Computed values

Formula & Space group & Theory & Calculated VBM–CBM gap [eV] & observed \\
\hline
LiCu2NbS4 & I-4 & DFT-HSE06 & 1.64 & - \\
cubic cesium sodium gallium bromide (Cs2NaGaBr6) & Fm-3m & DFT-HSE06 & 2.68 & - \\
tetragonal intermetallic NiPd2 & I4/mcm & DFT-PBE & 0.00 & - \\
triclinic strontium nickel oxide (SrNi2O5) & P-1 & r²SCAN+U & 1.41 & - \\
cubic sodium aluminum oxide (NaAlO2) & Fd-3m & DD-r²SCANH & 8.73 & - \\
rhombohedral Ag1 Cl6 Sb1 & R-3 & DFT-HSE06 & 2.17 & - \\
trigonal Hf1 O1 S1 & P3m1 & DFT-HSE06 & 3.07 & - \\
rhombohedral cesium bismuth fluoride (CsBiF6) & R-3 & DFT-HSE06 & 5.40 & - \\
monoclinic sodium beryllium chloride (NaBeCl3) & C2/m & r²SCAN0 & 8.05 & - \\
rhombohedral C2 In1 N4 Tl1 & R-3m & r²SCAN+rVV10 & 2.24 & - \\
Ag7Cr2F9 & P3 & DFT-r2SCAN & 0.00 & - \\
monoclinic sodium titanium vanadium selenide (NaTi2VSe4) & C2/m & DFT-r2SCAN & 0.00 & - \\
rhombohedral hafnium titanium nitride (Hf2TiN4) & R3m & DFT-HSE06 & 2.20 & - \\
NiMn2FeO6 & R3 & DFT-r2SCAN & 0.00 & - \\
cubic potassium thallium aluminum fluoride (KTl2AlF6) & Fm-3m & an optimally tuned hybrid with spin-orbit coupling & 8.01 & - \\
NbO2F & Amm2 & DFT-HSE06 & 3.24 & NbO2F (alloy, Pm-3m): band gap = 3.2 eV \\